DFT results

1. Sr2Fe3O5 [Cmmm]: PET-OMat-S (machine-learned potential) bulk modulus B0 89 GPa
2. Cr₅Al₄Si [P4/mmm]: DFT-r2SCAN bulk modulus B0 140 GPa
3. trigonal BaSi2 [P-3m1]: DFT-r2SCAN bulk modulus B0 55 GPa; vs experimental value: BaSi2 (Pnma): bulk modulus = 27.9 GPa
4. Lu2ScS4 [Cm]: DFT-PBEsol bulk modulus B0 66 GPa
5. ZrTiVO [Immm]: PET-OMat-S (machine-learned potential) bulk modulus B0 124 GPa
6. Lu₃AuO₆ [P1̄]: SevenNet-l3i5 (machine-learned potential) bulk modulus B0 153 GPa
7. HfZr3P4 [Pm-3m]: DFT-PBEsol bulk modulus B0 149 GPa
8. ZrPbTe [P4/nmm]: PET-OMAD-S (machine-learned potential) bulk modulus B0 84 GPa
9. LaPdZn2Si [Imm2]: DFT-PBEsol bulk modulus B0 103 GPa
10. HgIn2Te2Se2 [P2]: DFT-PBEsol bulk modulus B0 31 GPa
11. YOs₂Al₂B [P4/mmm]: DFT-r2SCAN bulk modulus B0 172 GPa
12. Sc₂SiO₅ [I4₁/amd]: PET-MAD-S 1.6 (machine-learned potential) bulk modulus B0 173 GPa
13. ScRhNiCd [F-43m]: DFT-PBEsol bulk modulus B0 145 GPa
14. ScInS₂ [R3̄m]: DFT (LDA) bulk modulus B0 61 GPa
15. Sc₂Se₃ [C2/m]: DFT (LDA) bulk modulus B0 63 GPa
16. ordered RuGa₀.₅Al₀.₅ [P4/mmm]: DFT-r2SCAN bulk modulus B0 226 GPa
17. YGaO₂Te [P4mm]: DFT-HSE06 bulk modulus B0 99 GPa
18. HfW₂C₃ [P3̄m1]: SevenNet-l3i5 (machine-learned potential) bulk modulus B0 324 GPa
19. Fe2O5 [C2/m]: DFT-PBEsol (remark: not the ground state) bulk modulus B0 84 GPa
20. ZrCo₂P₂ [P3̄m1]: DFT-PBEsol bulk modulus B0 192 GPa
21. MoNiGa [I4mm]: MACE-MPA-0 (machine-learned potential) bulk modulus B0 178 GPa
22. CsNaK2I4 [P2/m]: DFT-PBEsol bulk modulus B0 12 GPa
23. YOs₂GeAs [I4mm]: MACE-MPA-0 (machine-learned potential) bulk modulus B0 143 GPa
24. HfBC [P6₃/mmc]: DFT-PBEsol bulk modulus B0 272 GPa
25. MoPtCu [P6̄m2]: DFT-HSE06 bulk modulus B0 256 GPa
26. K2AlInTe4 [I-42m]: BEEF-vdW bulk modulus B0 18 GPa
27. La₂YFeRu₂Si₆ [C2]: PET-OMat-S (machine-learned potential) bulk modulus B0 114 GPa
28. CsLiSnBr₅Cl [P1]: MACE-MPA-0+D3(BJ) (machine-learned potential) bulk modulus B0 10 GPa
29. Na₂CuAg₃Cl₆ [C2]: DFT-PBEsol bulk modulus B0 22 GPa
30. Rb₂ZnCl₄ [I4/mmm]: PET-MAD-S 1.6 (machine-learned potential) bulk modulus B0 23 GPa
31. Nb₄VN₅ [Amm2]: MACE-MPA-0 (machine-learned potential) bulk modulus B0 355 GPa
32. Zr₄AgAl₃ [I4/mmm]: DFT-PBEsol bulk modulus B0 112 GPa